Calculations on a neutral missing Ti atom in cubic MgTiCu4 (F-43m) (24-atom host supercell, chemical potentials taken from the elemental phases) with MACE-MPA-0 (machine-learned potential) yield an E_form of 0.75 eV.

With DFT (PBEsol), we obtain for a (100)-oriented orthorhombic Mg2Pd5Al surface (Pbam) (t_film = 10.8 Å) a surface energy of 1.74 J/m².

Calculations on the (001) surface of AuBiTe (P213) (6.9 Å film) with DFT (r2SCAN) yield an EA of 4.32 eV.

Calculations on trigonal Mg2Pd3Sb (P-3m1) with DFT (r2SCAN) yield a N(E) within ~0.4 eV of E_F of 0.321 states/eV per atom.

With EAM (force field), we obtain for rhombohedral PtNi6 (R-3m) a V/N of 11.4 A^3/atom.

With r2SCAN-L, we obtain for hexagonal HfPtGe (P-62m) (remark: doubtful: it includes the strain energy of another functional's geometry) a formation energy from the elements of -0.81 eV/atom.

Calculations on a (11-20)-oriented corundum-type vanadium sesquioxide surface (t_film = 4.8 Å) with PET-OMat-S (machine-learned potential) yield a surface energy of 1.38 J/m².

With DFT-LDA, we obtain for orthorhombic BaMg2Ga6 (Immm) a N(E) within ~0.4 eV of E_F of 0.328 states/eV per atom.

Calculations on a neutral Y vacancy (6-fold site) in Y4GaN3 (P63/mmc) (48-atom cell, from the pure elements) with DFT (r2SCAN) yield an E_form of 4.72 eV.

With DFT (r2SCAN), we obtain for a neutral missing Cu atom (site 3 of 3) in monoclinic PtCu3 (C2/m) (32-atom supercell) a N(E) within ~0.4 eV of E_F of 0.325 states/eV per atom.

Calculations on monoclinic InGaS3 (Cc) with HSE03 yield a calculated energy gap of 2.22 eV. Measurements on InGaS3 (P61) find a band gap of 2.73 eV (imaging spectroscopic ellipsometry).

Calculations on a (100)-oriented monoclinic PbBiO2F surface (P21/m) (t_film = 12.3 Å) with hybrid DFT (HSE06) yield a surface energy of 0.23 J/m².

Calculations on a (001)-oriented pyrite-type SiN2 surface (t_film = 8.9 Å) with non-SCC DFTB (tight binding) yield a surface energy of -1.06 J/m².

Calculations on a (11-20)-oriented hexagonal gadolinium oxysulfide surface (t_film = 7.6 Å) with DFT (PBEsol) yield an EA of 2.44 eV.

Calculations on Mg2Hf2SbAs (Cmcm) with MS-PBEl yield a N(E) within ~0.4 eV of E_F of 0.409 states/eV per atom and a mixing energy relative to MgHfSb and MgHfAs in the I4/mmm structure of 20.04 meV per atom.

With HSE12, we obtain for a (001)-oriented monoclinic Ta3Nb8 surface (C2/m) (t_film = 18.6 Å) a N(E) within ~0.2 eV of E_F of 0.908 states/eV per atom.

Calculations on a neutral Cr interstitial in Ba2ZrCrO6 (I4/mmm) (30-atom cell) with DFT (r2SCAN) yield a largest displacement of a host atom of 0.541 angstrom.

Calculations on Fe3Pt2Ni (C2/m) with TASK yield a magnetic moment of 1.80 Bohr magnetons per atom.

With hybrid DFT (HSE06), we obtain for a neutral missing N atom in tetragonal Hf4ZrN4 (I4/m) (36-atom supercell) a N(E) within ~0.4 eV of E_F of 0.300 states/eV per atom.

Calculations on tetragonal EuRh2Ge2 (I4/mmm) with hybrid DFT (HSE06) yield a calculated energy gap of 0.00 eV.

Calculations on the (11-20) surface of SrPbSe2 (R-3m) (8.7 Å film) with DFT (r2SCAN) yield an EA of 2.36 eV.

Calculations on TiMo5Ir2 (P-4m2) with DFT (r2SCAN) yield a length of lattice vector a of 4.981 angstrom and a unit-cell parameter c of 4.954 angstrom.

Calculations on Mg incorporated on the Al sublattice in orthorhombic AgAlSSe (I212121) (on 1 of 8 sublattice sites) with DFT (r2SCAN) (remark: doubtful: the moment doesn't fit the electron count, so bands are partly filled on this k-mesh) yield a calculated width of the largest electronic gap close to E_F of 2.082 eV and a calculated energy gap between occupied and unoccupied states of 0.000 eV.

With optB88-vdW, we obtain for Ga substituting for Mg (site 1 of 4) in Mg9In2Al (P4/mmm) (1 in 36) (remark: doubtful: it includes the strain energy of another functional's geometry) a substitutional energy of -0.10 eV.

With r2SCAN+rVV10, we obtain for Ag incorporated on the Ni sublattice in hexagonal SrNi2Ge (P63/mmc) (on 1 of 16 sublattice sites) a N(E) within ~0.4 eV of E_F of 0.558 states/eV per atom.

With DFT (PBEsol), we obtain for a (100)-oriented orthorhombic Ag2CuSn surface (Pmmn) (t_film = 9.2 Å) (remark: doubtful) a N(E) within ~0.2 eV of E_F of 0.311 states/eV per atom.

Calculations on a neutral Sc antisite on the Y site (site 1 of 3) in tetragonal Y3Sc2InN6 (P4mm) (48-atom host supercell, chemical potentials taken from the elemental phases) with DFT (PBEsol) yield an E_form of -0.35 eV.

With PBEsol+DMFT, we obtain for Co incorporated on the Ca sublattice in scheelite-type calcium molybdate (I41/a) (doped with 10% cobalt) a largest long-lived d-shell local moment in the paramagnetic state of 2.946 μB and a largest instantaneous d-shell magnetic moment of 2.961 μB.

Calculations on Zn incorporated on the Al sublattice (4-fold site) in orthorhombic dicalcium aluminate (Fmmm) (on 1 of 8 sublattice sites) with optB88-vdW (remark: doubtful: it includes the strain energy of another functional's geometry) yield a substitutional energy of 5.16 eV.

Calculations on a (0001)-oriented rhombohedral TaNb2Co9 surface (R-3m) (t_film = 6.2 Å) with SOGGA (remark: doubtful: it includes the strain energy of another functional's geometry) yield a surface energy of 3.08 J/m².

Calculations on rhombohedral Ni6Co2CuIn6 (R-3) with DFT (PBEsol) yield a formation energy from the elements of 0.03 eV/atom.

Calculations on neutral N in an interstitial position in monoclinic Fe6Co4PdNi (P2/m) (24-atom host supercell, chemical potentials taken from the elemental phases) with BEEF-vdW (remark: doubtful: it includes the strain energy of another functional's geometry) yield an E_form of 0.99 eV.